Calculated properties

crystal	symmetry	system	functional	remark	result	lab value
Mn2CoNiSb2	R3m	+0.8% biaxial strain in the (11-20) plane	DFT (PBE)	-	lattice constant a 4.153 Å; unit-cell edge length c 20.52 Å; calculated density 7.715 g/cm³; average nearest-neighbor distance 2.530 Å; shortest center-to-vertex distance in the Ni coordination polyhedron 2.540 Å; maximum first-shell Ni–neighbour separation r_max 2.589 Å	-
ordered Sn0.25Si0.75C	P-43m	-1.2% uniaxial strain along [111]	r2SCAN meta-GGA	-	energy difference ΔE with respect to the unstrained lattice 2.510 meV per atom; σ (uniaxial, tension positive) -5.686 GPa	-
PbZrO3	P4mm	-	HSE06@PBE	-	computed bandgap energy 3.1 eV	-
ordered Hg0.5Zn0.5Te	R3m	on the lattice of CdZnTe2	r2SCAN meta-GGA	-	average nearest-neighbor distance 2.713 Å; average Hg-site bond length (4 nearest neighbors) 2.807 Å	-
Mo3ReS8	Pmm2	-	PBE+D3(BJ)	-	lattice constant a 3.132 Å; length of lattice vector b 12.04 Å; unit-cell edge length c 5.449 Å; calculated density 5.905 g/cm³; average nearest-neighbor distance 2.392 Å; shortest center-to-vertex distance in the Mo coordination polyhedron 2.397 Å	-
NbRu2IrO8	Imm2	-	DFT (PBE)	-	electronic density of states near the Fermi level (within about 0.4 eV) 0.496 states/eV per atom	-
V2WMoS8	Pmm2	+1.6% biaxial strain in the (010) plane, other dimensions held	PBE+D3(BJ)	doubtful	electronic density of states near the Fermi level (within about 0.4 eV) 0.457 states/eV per atom	-
WAs2	C2/m	-	PW91	-	electronic density of states near the Fermi level (within about 0.2 eV) 0.413 states/eV per atom	-
BiInTe3	-	two-dimensional structure	HSE06+D4	doubtful	VBM depth below vacuum 5.5 eV	-
Cd4ZnHgTe6	Pm	+2.25% uniaxial strain along [010]	Stillinger-Weber (force field)	-	atomic volume 33 Å³/atom	-
triclinic Mn4Al11	-	+3.6% biaxial strain in the (100) plane	DFT (PBE)	-	maximum local spin moment 1.905 μ_B; energy difference ΔE with respect to the unstrained lattice 24.35 meV per atom; average of the two in-plane principal stresses (tension taken as positive) 7.136 GPa	-
CoAuCuIn	F-43m	-	PET-OMat-S (machine-learned potential)	-	compression modulus 123 GPa	-
Ti3Mo3Co7	R3m	-	BLYP	doubtful: it includes the strain energy of another functional's geometry	enthalpy of formation -0.1 eV atom⁻¹	-
TaWCrC	P-3m1	+2.4% uniaxial strain along [0001]	DFT-LDA	-	computed bandgap energy 0.0 eV	-
ordered Pd2Ge0.5Si0.5	C2/m	-	MACE-MPA-0 (machine-learned potential)	-	lowest Γ-point phonon frequency excluding acoustic modes (imaginary reported as negative) 17.78 cm⁻¹	-
Cd2Zn6SeS5Te2	Cmm2	-	DFT (PBE)	-	electron band mass 0.11 m0	-
In3GaSb4	P-43m	-	DFT (PBE)	doubtful	hardness (Vickers, empirical estimate) 2.240 GPa; longitudinal wave speed c_L in a polycrystal 3.291 km s⁻¹; S-wave velocity of the polycrystalline material 1.662 km s⁻¹; Θ_D (elastic) 169.9 K	-
trigonal Te	-	-0.8% biaxial strain in the (0001) plane	PBE+D3	-	atomic volume 33 Å³/atom	unstrained Te (P3121): volume = 33.94 Å³/atom (diffraction)
Co3ZnF8	P2/m	-1.5% uniaxial strain along [010]	WC	-	computed bandgap energy 0.4 eV	-
Sc2AlBiO6	R3	-1% biaxial strain in the (0001) plane	DFT (PBEsol)	-	atomic volume 11 Å³/atom	-
InGaAl2P4	Pm	+2.25% shear strain between [001] and [100]	PBE0@PBE	-	computed minimum vertical band gap 2.855 eV	-
Ta6CN5	P2/m	at 3 GPa	DFT (PBE)	-	atomic volume 11 Å³/atom	-
CaCl2	-	two-dimensional structure, +1.5% uniaxial strain in its plane, at right angles to a shortest lattice vector	DFT (PBEsol)	-	computed minimum vertical band gap 5.983 eV	-
FePtPdNi	Pmm2	+3.6% biaxial strain in the (001) plane, other dimensions held	DFT (PBE)	-	electronic density of states near the Fermi level (within about 0.4 eV) 1.026 states/eV per atom; spin polarisation near the Fermi level -56.54 %; maximum local spin moment 3.256 μ_B; energy difference ΔE with respect to the unstrained lattice 40.04 meV per atom; average of the two in-plane principal stresses (tension taken as positive) 12.07 GPa	-